First-principles data

## Ba₃Gd₂P₄S₁₆ (space group Pbcn, no. 60), with r2SCAN cell and atomic positions
B3LYP results
calculated bandgap energy: 3.79 eV

## AlTi4N3 (space group P63/mmc)
revTPSS results
remark: without LO-TO splitting
highest-frequency Γ mode without LO–TO splitting: 614 cm-1
experiment: highest zone-centre phonon = 596 cm⁻¹ (highest Raman-active mode, E1g, Raman spectroscopy)

## L12 YPd₃
LDA results
atomic volume: 16.2 A^3/atom
experiment: volume = 16.89 Å³/atom (diffraction)

## Tl3PS4 (space group Pnma), on the r2SCAN+rVV10 structure
G0W0 and the Bethe-Salpeter equation, for the lowest exciton, which may be dark or indirect results
calculated Eg^opt: 2.91 eV
experiment: band gap = 2.2 eV (from P K emission and absorption edges, error 0.3 eV, X-ray emission and absorption)

## FeB-type YPt
r2SCAN+rVV10 results
E_f: -1.32 eV atom⁻¹
experiment: formation enthalpy = -208 kJ/mol (powder, direct synthesis calorimetry at 1473 K)

## orthorhombic alpha-CuSCN
HSE06 results
calculated bandgap energy: 3.69 eV
experiment: CuSCN (phase not stated): band gap = 3.4 eV

## Mn-Pd compound MnPd (space group Pm-3m, no. 221)
vdW-DF2 results
remark: in its own antiferromagnetic order
total magnetic moment per atom: 0.00 μB/atom

## BiCdO₂Cl (space group P2₁/m, no. 11), using the r2SCAN-rVV10 relaxed structure
r2SCANh results
calculated direct band gap: 4.29 eV

## MnP-type PtGe (space group Pnma), on the r2SCAN structure
RPA results
E_f: -0.45 eV atom⁻¹
experiment: formation enthalpy = -90.79 kJ/mol (direct synthesis calorimetry)

## hcp Y (space group P63/mmc)
r2SCAN results
elastic constant C33: 82.5 GPa
elastic constant C44: 27.2 GPa
elastic constant C66: 27.0 GPa
experiment: C33 = 76.9 GPa, C44 = 24.3 GPa (hexagonal, single crystal, 298 K), C66 = 24.7 GPa (hexagonal, single crystal, 298 K)

## β-MgMoO₄ (space group C2/m, no. 12)
r2SCAN results
E_f: -2.49 eV atom⁻¹
experiment: formation enthalpy = -329.9 kcal/mol (298 K)

## Cs2CdSn3Se8 (space group P212121)
r2SCAN0 results
atomic volume: 35.3 A^3/atom
experiment: volume = 33.44 Å³/atom (293 K, diffraction)

## half-Heusler MnPtSn
r2SCAN results
a-axis lattice constant: 6.206 angstrom
experiment: a = 6.263 Å (diffraction)

## calcium magnesium silicide (CaMgSi) (space group Pnma, no. 62)
HSE06 results
Debye temp.: 510 K

## Mo (space group Im-3m)
BEEF-vdW results
longitudinal sound velocity: 6.44 km/s
transverse elastic wave velocity: 3.45 km/s
Debye temp.: 455 K
experiment: longitudinal speed of sound = 6.552 km/s (cubic, 0 K), transverse speed of sound = 3350 m/s (298 K), Debye temperature = 460 K (calorimetric, natural isotopic composition)

## 3R-CuAlO₂
PBEsol results
remark: of the electrons alone, at long wavelengths
optical refractive index: 2.40
birefringence magnitude: 0.361